Simulation summary

At the r²SCAN level, chalcopyrite ZnGeAs₂ shows a lowest zone-centre optic mode frequency (negative when imaginary) of 74.74 cm^-1, a Tr(κ_L)/3 at 300 K of 19.72 W/(m·K), a phonon thermal conductivity perpendicular to the c-axis at 300 K of 19.21 W/(m·K), a lattice thermal conductivity κ_L along c at 300 K of 20.73 W/(m·K) and a κ_l,avg (300 K, no isotope scattering) of 20.36 W/(m·K). As measured, ZnGeAs2 (I-42d) has a thermal conductivity of 11 W/(m K) (300 K), a thermal conductivity of 10.5 W/(m K) (298 K) and a thermal conductivity of 0.11 W/(cm K) (300 K).

According to r²SCAN, CaMg₃Se₄ in No. 8 (remark: without LO-TO splitting) has a top zone-centre optical mode of 303 cm^-1.

According to LDA, Al₄CO₄ in No. 82 has an E_form of -2.50 eV/atom. Experimentally, Al4CO4 (Cmc21) has a formation enthalpy of -2303 kJ/mol (powder, 298.15 K, vapour pressure measurements).

According to HSE06, V₅Mo₃ in No. 65 has a density of states N(E) averaged over approximately E_F ± 0.2 eV of 0.835 states/eV per atom.